Computed values

CuCo2Ni (space group R-3m) by PET-OMat-S (machine-learned potential) (remark: without LO-TO splitting) -> ω_max(Γ) 278 cm⁻¹
Al3GaO6 (space group Cm), +1.5% biaxial strain in the (010) plane by r²SCAN (remark: without LO-TO splitting) -> ω_max(Γ) 794 cm⁻¹
Cd2Hg2SSeTe2 (space group Pmm2) by Stillinger-Weber (force field) (remark: without LO-TO splitting) -> ω_max(Γ) 336 cm⁻¹
trigonal ZnGeN₂ (space group P3m1) by PBE+D3 (remark: without LO-TO splitting) -> ω_max(Γ) 728 cm⁻¹ [observed: ZnGeN2 (Pna21): highest zone-centre phonon 785.9 cm⁻¹ (single crystal, polarized micro-Raman)]